At the PET-MAD-S 1.6 (machine-learned potential) level, SrCu2P4 [I4/mmm] shows a shear modulus (Hill average) of 40.16 GPa, a Young's modulus (Hill average) of 103.6 GPa, an elastic constant C11 of 145.8 GPa, an elastic constant C12 of 51.92 GPa, an elastic constant C13 of 56.39 GPa and an elastic constant C33 of 120.3 GPa. At the PET-MAD-S 1.6 (machine-learned potential) level, LuCuCd [P6₃/mmc] shows a shear modulus (Hill average) of 26.03 GPa, a Young's modulus (Hill average) of 70.00 GPa, a Poisson's ratio (Hill average) of 0.345, a longitudinal speed of sound in a polycrystal of 3.326 km/s, a transverse speed of sound in a polycrystal of 1.619 km/s and an elastic Debye temperature of 201.0 K. Measurements on InN (P63mc) find a C12 of 104 GPa (298 K). Measurements on InN (P63mc) find a C11 of 225 GPa (film, grazing-incidence inelastic x-ray scattering), a C13 of 108 GPa (film, grazing-incidence inelastic x-ray scattering) and a C33 of 265 GPa (film, grazing-incidence inelastic x-ray scattering). According to r2SCAN meta-GGA, wurtzite InN [P63mc] has a shear modulus (Hill average) of 56.81 GPa, a Young's modulus (Hill average) of 150.1 GPa, an elastic constant C11 of 223.2 GPa, an elastic constant C12 of 109.9 GPa, an elastic constant C13 of 90.49 GPa and an elastic constant C33 of 228.7 GPa. At the SevenNet-l3i5+D3(BJ) (machine-learned potential) level, ordered Bi₂Se₀.₅S₁.₅Te [Pm] shows a shear modulus (Hill average) of 13.22 GPa, a Young's modulus (Hill average) of 34.24 GPa, a highest zone-centre vibration of the computed cell of 232.3 cm⁻¹, an energy of mixing from Bi2Se2Te and Bi2S2Te in the R-3m structure of 0.979 meV/atom and a Poisson's ratio (Hill average) of 0.295. At the MACE-MPA-0 (machine-learned potential) level, LaAg2Au2In [Imm2] shows a shear modulus (Hill average) of 18.36 GPa, a Young's modulus (Hill average) of 50.86 GPa, a highest zone-centre vibration of the computed cell of 190.4 cm⁻¹, a Poisson's ratio (Hill average) of 0.385, a longitudinal speed of sound in a polycrystal of 2.980 km/s and a transverse speed of sound in a polycrystal of 1.287 km/s. According to MACE-MPA-0 (machine-learned potential), SrPbAlTaO₆ [F-43m] has a shear modulus (Hill average) of 89.52 GPa, a Young's modulus (Hill average) of 227.0 GPa, a highest zone-centre vibration of the computed cell of 781.9 cm⁻¹, a Poisson's ratio (Hill average) of 0.268, a longitudinal speed of sound in a polycrystal of 5.932 km/s and a transverse speed of sound in a polycrystal of 3.340 km/s. According to rVV10, PtCl₃I [C2/m] has a shear modulus (Hill average) of 12.89 GPa, a Young's modulus (Hill average) of 33.85 GPa and a Poisson's ratio (Hill average) of 0.313. According to PET-MAD-S 1.6 (machine-learned potential), Fr₂MgTe₂ [Ibam] has a shear modulus (Hill average) of 6.51 GPa, a Young's modulus (Hill average) of 16.75 GPa, a Poisson's ratio (Hill average) of 0.287, a longitudinal speed of sound in a polycrystal of 2.049 km/s, a transverse speed of sound in a polycrystal of 1.120 km/s and an elastic Debye temperature of 103.5 K. According to PET-OMat-S (machine-learned potential), ZrNbMo4 [P-3m1] has a shear modulus (Hill average) of 62.29 GPa, a Young's modulus (Hill average) of 169.1 GPa, an elastic constant C11 of 282.4 GPa, an elastic constant C12 of 155.8 GPa, an elastic constant C13 of 167.9 GPa and an elastic constant C33 of 233.2 GPa. At the GGA-PBEsol level, BeAg₂SnS₄ [I-42m] shows a shear modulus (Hill average) of 22.44 GPa, a Young's modulus (Hill average) of 60.84 GPa, an elastic constant C11 of 82.68 GPa, an elastic constant C12 of 60.61 GPa and an elastic constant C13 of 61.10 GPa. According to HISS, ordered Cs₀.₅Rb₁.₅PtH₂ [Amm2] has a shear modulus (Hill average) of 7.91 GPa, a Young's modulus (Hill average) of 20.45 GPa, a highest zone-centre vibration of the computed cell of 2002 cm⁻¹, a Poisson's ratio (Hill average) of 0.292, a longitudinal speed of sound in a polycrystal of 2.242 km/s and a transverse speed of sound in a polycrystal of 1.216 km/s. At the PET-MAD-S 1.6 (machine-learned potential) level, V₄Ta [R-3m] shows a shear modulus (Hill average) of 34.12 GPa, a Young's modulus (Hill average) of 95.11 GPa, an elastic constant C11 of 190.0 GPa, an elastic constant C12 of 123.1 GPa, an elastic constant C13 of 133.1 GPa and an elastic constant C33 of 186.7 GPa. According to PET-OMAD-S (machine-learned potential), LaBiO₂I₂ [P4mm] has a shear modulus (Hill average) of 13.99 GPa, a Young's modulus (Hill average) of 35.24 GPa, an elastic constant C11 of 111.6 GPa, an elastic constant C12 of 34.82 GPa, an elastic constant C13 of 4.10 GPa and an elastic constant C33 of 14.15 GPa. According to HISS, ordered Mg₁.₅Zn₀.₅OS [C2] has a shear modulus (Hill average) of 34.05 GPa, a Young's modulus (Hill average) of 91.21 GPa, a highest zone-centre vibration of the computed cell of 521.0 cm⁻¹, an energy of mixing from Zn2OS and Mg2OS in the I-42d structure of -2.541 meV/atom, a Poisson's ratio (Hill average) of 0.340 and a longitudinal speed of sound in a polycrystal of 6.777 km/s. According to SOGGA, NaCdBi [F-43m] has a shear modulus (Hill average) of 14.53 GPa, a Young's modulus (Hill average) of 38.01 GPa, an elastic constant C11 of 50.66 GPa, an elastic constant C12 of 24.20 GPa, an elastic constant C44 of 15.46 GPa and a Poisson's ratio (Hill average) of 0.308. According to PET-OMat-S (machine-learned potential), LaPd5Al2 [I4/mmm] has a shear modulus (Hill average) of 39.89 GPa, a Young's modulus (Hill average) of 107.4 GPa, an elastic constant C11 of 168.5 GPa, an elastic constant C12 of 84.63 GPa, an elastic constant C13 of 96.22 GPa and an elastic constant C33 of 159.6 GPa. According to MACE-MPA-0 (machine-learned potential), YZr₂N₃ [P-3m1] has a shear modulus (Hill average) of 130.3 GPa, a Young's modulus (Hill average) of 324.5 GPa, an elastic constant C11 of 383.0 GPa, an elastic constant C12 of 117.3 GPa, an elastic constant C13 of 134.0 GPa and an elastic constant C33 of 372.2 GPa. According to PET-MAD-S 1.6 (machine-learned potential), Cu₅Sb [C2/m] has a shear modulus (Hill average) of 27.23 GPa, a Young's modulus (Hill average) of 75.61 GPa, a Poisson's ratio (Hill average) of 0.388, a longitudinal speed of sound in a polycrystal of 4.055 km/s, a transverse speed of sound in a polycrystal of 1.732 km/s and an elastic Debye temperature of 245.4 K. According to PET-MAD-S 1.6 (machine-learned potential), PbMgSSe [R3m] has a shear modulus (Hill average) of 33.02 GPa, a Young's modulus (Hill average) of 83.37 GPa, an elastic constant C11 of 96.26 GPa, an elastic constant C12 of 36.53 GPa, an elastic constant C13 of 39.25 GPa and an elastic constant C33 of 104.4 GPa. At the rVV10 level, Ge2S3Se [Pm] shows a shear modulus (Hill average) of 20.12 GPa, a Young's modulus (Hill average) of 51.58 GPa and a Poisson's ratio (Hill average) of 0.282. According to MACE-MPA-0 (machine-learned potential), Hf₂MoAg [P4/mmm] has a shear modulus (Hill average) of 53.41 GPa, a Young's modulus (Hill average) of 141.5 GPa, an elastic constant C11 of 209.8 GPa, an elastic constant C12 of 89.31 GPa, an elastic constant C13 of 107.4 GPa and an elastic constant C33 of 182.8 GPa. At the HSE06 hybrid DFT level, MnCrAlB₂ [C2/m] shows a shear modulus (Hill average) of 205.4 GPa, a Young's modulus (Hill average) of 488.7 GPa, a highest zone-centre vibration of the computed cell of 920.5 cm⁻¹, an energy of mixing from Mn2AlB2 and Cr2AlB2 in the Cmmm structure of -29.88 meV/atom, a Poisson's ratio (Hill average) of 0.190 and a longitudinal speed of sound in a polycrystal of 9.628 km/s. At the SevenNet-0 (machine-learned potential) level, Hf₄VRu [P4/mmm] (remark: not the ground state) shows a shear modulus (Hill average) of 19.03 GPa, a Young's modulus (Hill average) of 53.97 GPa, an elastic constant C11 of 156.3 GPa, an elastic constant C12 of 120.7 GPa, an elastic constant C13 of 96.51 GPa and an elastic constant C33 of 103.3 GPa. According to GGA-PBEsol, MgNb₂O₆ (magnesium niobate) [C2/m] has a shear modulus (Hill average) of 46.70 GPa, a Young's modulus (Hill average) of 123.0 GPa, a Poisson's ratio (Hill average) of 0.317, a longitudinal speed of sound in a polycrystal of 6.162 km/s, a transverse speed of sound in a polycrystal of 3.192 km/s and an elastic Debye temperature of 460.6 K. According to MACE-MPA-0 (machine-learned potential), Hf₃C₂N [P-3m1] has a shear modulus (Hill average) of 190.6 GPa, a Young's modulus (Hill average) of 463.8 GPa, an elastic constant C11 of 544.0 GPa, an elastic constant C12 of 157.0 GPa, an elastic constant C13 of 142.6 GPa and an elastic constant C33 of 489.1 GPa. At the GGA-PBEsol level, BiSbO₄ (bismuth antimonate) [Cm] shows a shear modulus (Hill average) of 37.01 GPa, a Young's modulus (Hill average) of 98.75 GPa, a Poisson's ratio (Hill average) of 0.334, a longitudinal speed of sound in a polycrystal of 4.538 km/s and a transverse speed of sound in a polycrystal of 2.265 km/s. According to MACE-MPA-0 (machine-learned potential), TeSeO₆ [Pnn2] has a shear modulus (Hill average) of 41.26 GPa, a Young's modulus (Hill average) of 105.7 GPa, a highest zone-centre vibration of the computed cell of 655.8 cm⁻¹, an energy of mixing from TeO3 and SeO3 in the Pnna structure of 4.578 meV/atom, a Poisson's ratio (Hill average) of 0.281 and a longitudinal speed of sound in a polycrystal of 5.197 km/s. According to PET-MAD-S 1.6 (machine-learned potential), ZrPdCu [I4mm] has a shear modulus (Hill average) of 39.13 GPa, a Young's modulus (Hill average) of 106.4 GPa, an elastic constant C11 of 145.1 GPa, an elastic constant C12 of 118.9 GPa, an elastic constant C13 of 101.8 GPa and an elastic constant C33 of 213.5 GPa. At the PET-OMat-S (machine-learned potential) level, InGaAl2Sb4 [Amm2] shows a shear modulus (Hill average) of 24.25 GPa, a Young's modulus (Hill average) of 61.44 GPa, a Poisson's ratio (Hill average) of 0.267, a Vickers hardness (empirical estimate) of 3.662 GPa, a longitudinal speed of sound in a polycrystal of 4.007 km/s and a transverse speed of sound in a polycrystal of 2.260 km/s. According to PET-OMat-S (machine-learned potential), ReSn₄ [I4/mmm] has a shear modulus (Hill average) of 27.25 GPa, a Young's modulus (Hill average) of 72.62 GPa, a highest zone-centre vibration of the computed cell of 178.3 cm⁻¹, a Poisson's ratio (Hill average) of 0.333, a longitudinal speed of sound in a polycrystal of 3.565 km/s and a transverse speed of sound in a polycrystal of 1.786 km/s. According to MACE-MPA-0 (machine-learned potential), TiV₃Rh₂Pt₂ [Fmmm] has a shear modulus (Hill average) of 93.58 GPa, a Young's modulus (Hill average) of 244.5 GPa, a highest zone-centre vibration of the computed cell of 244.5 cm⁻¹, an energy of mixing from V2RhPt and Ti2RhPt in the P4/mmm structure of 12.82 meV/atom, a Poisson's ratio (Hill average) of 0.306 and a longitudinal speed of sound in a polycrystal of 5.388 km/s. According to MACE-MPA-0 (machine-learned potential), ZnIn₄P₄S [R3m] has a shear modulus (Hill average) of 27.25 GPa, a Young's modulus (Hill average) of 71.69 GPa, an elastic constant C11 of 107.2 GPa, an elastic constant C12 of 46.15 GPa, an elastic constant C13 of 38.77 GPa and an elastic constant C33 of 121.6 GPa.